Computed values

According to r²SCAN+U+rVV10, LaCoO3 [R-3c] has an energy of formation of -2.55 eV/atom. Measurements on LaCoO3 (R-3c) find a formation enthalpy of -1232 kJ/mol (powder, 298.15 K, acid solution calorimetry).
At the DFT-r2SCAN level, Ti3MoNi [Cmcm] shows an energy of formation of -0.21 eV/atom.
According to DFT-r2SCAN, InGa7N8 [Cm] has an energy of formation of -0.55 eV/atom.
At the DFT-HSE06 level, CaSn2O3 [Pnma] shows an energy of formation of -1.82 eV/atom.
At the r²SCAN+D4 level, orthorhombic ZnGeN2 [Pna21] shows an energy of formation of -0.38 eV/atom.
According to DFT-HSE06, Hf7TiO16 [P-1] has an energy of formation of -3.56 eV/atom.
According to DFT-HSE06, Al2SeS2 [I41md] has an energy of formation of -1.14 eV/atom.
According to DFT-r2SCAN, NaBH4 [Pnma] has an energy of formation of -0.38 eV/atom. Experimentally, NaBH4 (Fm-3m) has a formation enthalpy of -188.6 kJ/mol (298 K).